compound; space group; functional; remark; V/N [Å³/atom]; expt.
ZrMnAgS4; Imma, no. 74; MACE-MPA-0 (machine-learned potential); not the ground state; 21; -
Au8CuIn2; Immm; r2SCAN; -; 18; -
omega-Ti; -; SevenNet-l3i5 (machine-learned potential); -; 17; Ti (P63/mmc): volume = 17.64 Å³/atom (diffraction)
ordered CuAlS0.5Te1.5; C2, no. 5; LDA; -; 24; -
ordered In0.125Ga0.375Al0.5Sb; C2, no. 5; r2SCAN; -; 30; -
NiAs-type ZrTe; -; PBEsol; -; 23; volume = 22.75 Å³/atom (diffraction)
Zr4CuGa; P4/mcc; PET-OMat-S (machine-learned potential); -; 20; -
Ta3HfSi2; Fmm2, no. 42; PET-OMAD-S (machine-learned potential); -; 16; -
In4Ni2MgCa; Amm2, no. 38; PBEsol; -; 20; -
Mg4YAg; Pmma; r2SCAN; -; 23; -
BiZr2La2Sb; Fmm2, no. 42; SG4; -; 28; -
ordered Sc2Se1.5Te0.75S0.75; P2/m, no. 10; rev-vdW-DF2; -; 25; -
AlCu3; P6_3/mmc, no. 194; r2SCAN; -; 12; -
ordered SrHf0.5Zr0.5O3; P4/m, no. 83; PBEsol; -; 14; -
ordered Mg0.75Zn0.25Ga; Immm, no. 71; PBEsol; -; 18; -
AlAuS2; P2/c, no. 13; PBEsol; -; 18; -
AlO; I4/mmm; rSCAN; -; 13; -
ordered Na1.5Li0.5CO3; P-6m2, no. 187; r2SCAN; -; 12; -
In2Ag4Au5; Pbam, no. 55; SevenNet-l3i5 (machine-learned potential); -; 19; -
Ga3Al2N3Sb2; Cm; PET-OMat-S (machine-learned potential); -; 18; -
ordered W0.5Mo0.5S1.5Te0.5; Pm, no. 6; HSE06+D3; -; 20; -
ZrPt2S2Se4; Cm; rVV10; -; 22; -
Co5Fe4; I4/mmm, no. 139; r2SCAN; -; 11; -
CoNiTi4; P4/mmm, no. 123; PBEsol; -; 14; -
V2W5; C2/m; MACE-MPA-0 (machine-learned potential); -; 15; -
InLaO; P4/nmm, no. 129; r²SCAN+D4; -; 24; -
MgAl2Se2Te2; C2; PBEsol; -; 28; -
SnAg2LaGe; I4mm, no. 107; PBEsol; -; 22; -
Ta2NbVO10; P-4m2; TM; -; 14; -
Sn2Tl4La3; C2/m, no. 12; PBEsol; -; 29; -
LiK2BP2; C2/m, no. 12; r2SCAN; -; 25; -
Al6Cu2CoRu; P3m1, no. 156; PBEsol; -; 14; -